Formula & Symmetry & System & Functional & Remark & Result & measured \\
\hline
TaMoN2 & No. 123 & - & SCAN & - & calculated band gap 0.00 eV & - \\
2H-Ge & - & ε_biax = -0.75% in the (0001) plane & PBEsol & without LO-TO splitting & highest Γ-point phonon frequency 295 1/cm & unstrained Ge (4-layer polytype, P63/mmc): highest zone-centre phonon 299 cm⁻¹ (powder, Raman) \\
Ti2Ru4PtAl3 & R3m & -1.5% uniaxial strain along [0001] & r2SCAN & - & DOS within ~0.2 eV of EF 0.318 states/eV per atom; E(ε) − E(0) 3.162 meV per atom; axial stress under uniaxial loading (tensile positive) -4.681 GPa & - \\
TlPbI3 & No. 63 & - & HSE06 & - & calculated lowest direct band-gap energy E_dir 2.787 eV & band gap 2.23 eV (powder, 295 K, diffuse reflectance) \\
rhombohedral BaTiO3 & - & +1.6% (0001) biaxial strain, out-of-plane dimension fixed & rigid-ion Morse (force field) & doubtful & E(ε) − E(0) 8.039 meV per atom; mean in-plane normal stress in the tension-positive convention 6.053 GPa & - \\
PdNiSi2 & No. 99 & - & PET-OMat-S (machine-learned potential) & - & average volume per atom 13.0 Å³ per atom & - \\
ordered W0.5Mo0.5O3 & No. 74 & pressurized to 4.5 GPa & r2SCAN & - & volume change -2.989 % & - \\
CaCdCl4 & - & free-standing 2D crystal, uniaxial ΔL/L0 = +3% along the in-plane direction orthogonal to a shortest lattice vector & revPBE+D3 & - & valence band maximum below the vacuum level 8.11 eV & - \\
ordered Hf0.5Ti0.5O2 & No. 7 & - & SevenNet-0 (machine-learned potential) & - & average volume per atom 11.0 Å³ per atom & - \\
wurtzite BN & - & - & HSE03 & - & calculated band gap 6.27 eV & BN (hexagonal, P63/mmc): band gap 5.95 eV (single crystal, direct) \\
CuZr & Pm-3m & +3% biaxial strain in the (111) plane & PBEsol & - & DOS within ~0.2 eV of EF 1.396 states/eV per atom; average vF 2.951 10⁵ m/s; E(ε) − E(0) 17.96 meV per atom; mean in-plane normal stress in the tension-positive convention 5.399 GPa & - \\
CdS & No. 186 & - & PBEsol & - & density 4.835 g/cm^3; average distance from each atom to its closest neighbor 2.526 Å; lattice constant a 4.126 Å; c lattice constant 67.32 Å; average Cd-site bond length (4 nearest neighbors) 2.526 Å & CdS (wurtzite, zincblende): density 4.82 g/cm³ (300 K) \\
ScSr2NbO6 & P4/mmm & - & PBEsol & - & average volume per atom 13.1 Å³ per atom & - \\
ordered Ta0.5Nb0.5N & No. 25 & ε_biax = +3% in the (001) plane & PET-OMat-S (machine-learned potential) & - & average volume per atom 11.5 Å³ per atom & - \\
AuAgHg2 & No. 25 & -2.25% (001) biaxial strain, out-of-plane dimension fixed & r2SCAN & - & calculated band gap 0.00 eV & - \\
NaFeN & P63mc & -0.5% biaxial strain in the (10-10) plane & PBEsol & - & E(ε) − E(0) 0.379 meV per atom; mean in-plane normal stress in the tension-positive convention -0.995 GPa & - \\